First-principles data

Within PBE+D3(BJ), a 2D sheet of InPN2 is found to have a calculated energy band gap of 0.0 eV.
tetragonal In2AlGaP4 (space group P-4m2, tetragonal) (1 + 1 superlattice) was studied in GW (G0W0 from PBE), where its calculated energy band gap equals 2.1 eV. As measured, Al0.25Ga0.25In0.5P (alloy, F-43m) has a band gap of 2.25 eV (disordered alloy, at direct-indirect crossover composition).
Within PBE0@PBE, trigonal ordered MoS1.5Se0.5 (space group P3m1, trigonal) is found to have a calculated energy band gap of 1.8 eV. When MoS1.5Se0.5 (alloy, P63/mmc) is measured, the optical gap is 1.79 eV (1 layer, photoluminescence).
Within rSCAN, BaSrO4 (space group Pmmn) (2 + 2 superlattice) is found to have a calculated energy band gap of 2.9 eV.
monoclinic PtPdSi2 (space group P2_1/m, monoclinic) was studied in DFT-PBE, where its calculated energy band gap equals 0.0 eV.
trigonal ScInO3 (space group P-3m1, trigonal) (2 + 2 superlattice) was studied in DFT-PBE, where its calculated energy band gap equals 1.6 eV.
Within DFT (r2SCAN), monoclinic Ta2W2GeSi7 (space group Pm, monoclinic) (2 + 2 superlattice) is found to have a calculated energy band gap of 0.0 eV.
Within vdW-DF-cx, a 2D sheet of GaS (gallium(II) sulfide) (two layers, parallel, S over Ga) is found to have a calculated energy band gap of 2.1 eV.
A 2D sheet of CdF2 (cadmium fluoride) (two layers, parallel, F over a deeper F) was studied in DFT (LDA), where its calculated energy band gap equals 3.2 eV.
trigonal MoVTeSSe2 (space group P3m1, trigonal) (1 + 1 superlattice) was studied in LDA (VWN), where its calculated energy band gap equals 0.0 eV.
A 2D sheet of ordered In0.5Ga0.5Se (two layers, turned 180°, Se over Se) was studied in r2SCAN+rVV10, where its calculated energy band gap equals 1.6 eV.
Within PBE0@PBE, tetragonal Li2SrTa2O7 (space group I4/mmm, tetragonal) is found to have a calculated energy band gap of 4.7 eV. Experimentally, it has a band gap of 3.9 eV (powder, diffuse reflectance).
trigonal MoWSe2Te2 (space group P3m1, trigonal) (2 + 2 superlattice) was studied in optB88-vdW, where its calculated energy band gap equals 0.4 eV.
A 2D sheet of GaTe (gallium telluride) (two layers, turned 180°, Te over Te) was studied in HSE06@PBE, where its calculated energy band gap equals 1.7 eV.
A 2D sheet of PbHgTe2 (two layers, parallel, Te over Te) was studied in hybrid DFT (HSE06) (remark: doubtful: the k-mesh, or the interpolation on it, may be too coarse), where its calculated energy band gap equals 0.8 eV.
Within DFT (LDA), a 2D sheet of ZrSeTe (two layers, parallel, Se over Te) is found to have a calculated energy band gap of 0.0 eV.
LiMg (space group P-6m2) (1 + 1 superlattice) was studied in LDA (VWN), where its calculated energy band gap equals 0.0 eV.
Within PBE+SOC, tetragonal ordered SrSe0.5S0.5 (space group P4/mmm, tetragonal) (1 + 1 superlattice) is found to have a calculated energy band gap of 2.3 eV.
Within PBE+D3(BJ), a 2D sheet of SnZnSe2 (two layers, parallel, Se over a hollow) is found to have a calculated energy band gap of 0.6 eV.
Within hybrid DFT (HSE06), tetragonal KLiTe (space group P4/nmm, tetragonal) is found to have a calculated energy band gap of 3.4 eV.
rhombohedral Pb3CdS4 (space group R-3m, rhombohedral) was studied in LDA (VWN), where its calculated energy band gap equals 0.5 eV.
wurtzite gallium antimonide (space group P6_3mc, hexagonal) was studied in r2SCANh, where its calculated energy band gap equals 0.9 eV. Experimentally, GaSb (P63mc) has a band gap of 0.84 eV (nanostructure, monochromated valence EELS onset).
Within DFT (LDA), Pd (space group Fm-3m) is found to have a calculated energy band gap of 0.0 eV. In experiments on it, the band gap is 0 eV (a metal, no gap).
Within PBEsol0, zinc-blende Si0.5Ge0.5 (space group F-43m, cubic) (1 + 1 superlattice) (remark: doubtful: differences from other cells or methods may come from unequal k-meshes, smearings or other settings) is found to have a calculated energy band gap of 1.8 eV. In the lab, Si0.5Ge0.5 (alloy, amorphous) shows an optical gap of 1.45 eV (film, hydrogenated a-Si,Ge:H, about 50 at.% Ge, glow discharge, Tauc plot).